First-principles data

r2SCAN+SOC gives Zr6PdSe2 [P-62m] (at 15 GPa) a computed VBM–CBM gap of 0.00 eV. N12 gives RuTeCl [P-1] (P-1 order with 62% unlike pairs) (remark: doubtful: the cells may differ in a second way, such as a distortion that only some of them made, so their differences needn't come from the stated change) a computed VBM–CBM gap of 0.19 eV. PBEsol predicts that Ti3NbSi2 [Cmmm] has a computed VBM–CBM gap of 0.00 eV. HSEsol gives a sheet of GeBiSbTe4 (+3.6% biaxial strain in its plane) a computed VBM–CBM gap of 0.24 eV. Experiment gives Nb2O5 (U3O8 type) a band gap of 3.3 eV. DD-r2SCANH gives Nb2O5 [C2/m] a computed VBM–CBM gap of 5.10 eV. HSE06 predicts that In2CS [I-42d] (+4.5% uniaxial strain along [110], other dimensions held) has a computed VBM–CBM gap of 1.23 eV. In the lab, unstrained ZrTiO4 (alloy, Pbcn) shows a band gap of 3.65 eV (diffuse reflectance at room temperature). HSE06 predicts that ZrTiO4 [P-42_1m] (+1% uniaxial strain along [001]) has a computed VBM–CBM gap of 3.89 eV. HSEsol gives K2ZrTaN6 [I4/mmm] a computed VBM–CBM gap of 0.00 eV. HSE06+D3(BJ) predicts that C6H4ClNO2 [P1] (at 2 GPa) has a computed VBM–CBM gap of 4.09 eV. As measured, GeSe (Pnma) has a band gap of 1.0 eV (single crystal, optical absorption). HSE06 gives GeSe [P6_3/mmc] a computed VBM–CBM gap of 0.00 eV. PBEsol gives Sc2BiSbO6 [R3] a computed VBM–CBM gap of 2.88 eV. HSE06 gives MgSc2HfO6 [R3] a computed VBM–CBM gap of 6.40 eV. r2SCAN predicts that Ca4MgTe5 [R-3m] (at 1.5 GPa) has a computed VBM–CBM gap of 1.89 eV. evGW@r2SCAN predicts that MgBe4SSe4 [R3m] has a computed VBM–CBM gap of 3.61 eV. Experiment gives YVO4 (I41/amd) a band gap of 3.5 eV (host of activated phosphor). HSE06 gives scheelite-type YVO4 a computed VBM–CBM gap of 4.49 eV. HSE06+D3 predicts that SO2 [Aea2] has a computed VBM–CBM gap of 4.54 eV.